boron carbide (B13C2): theory against experiment

Thermal expansion at 300 K: experiment: 4.76 10⁻⁶/K (in the basal plane, 293 to 708 K, X-ray diffraction) | calculated: r2SCAN meta-GGA 2.3 10⁻⁶/K
Bulk modulus: experiment: 239 GPa (trigonal boron carbide, ordered, single crystal, 293 K, single-crystal XRD in diamond anvil cell); 222 GPa (trigonal boron carbide, ordered, single crystal, 293 K, single-crystal XRD in diamond anvil cell) | calculated: DFT (PBEsol) 228.7 GPa; HSE06 hybrid DFT 232.2 GPa; r2SCAN meta-GGA 229 GPa; the RPA on the bulk modulus (on r2SCAN's orbitals) 225 GPa; PET-MAD-S 1.6 (machine-learned potential) 181 GPa
Lattice constant c: experiment: 12.066 Å (single crystal, single-crystal synchrotron X-ray diffraction) | calculated: DFT (PBE) 12.12 Å; r2SCAN meta-GGA 12.09 Å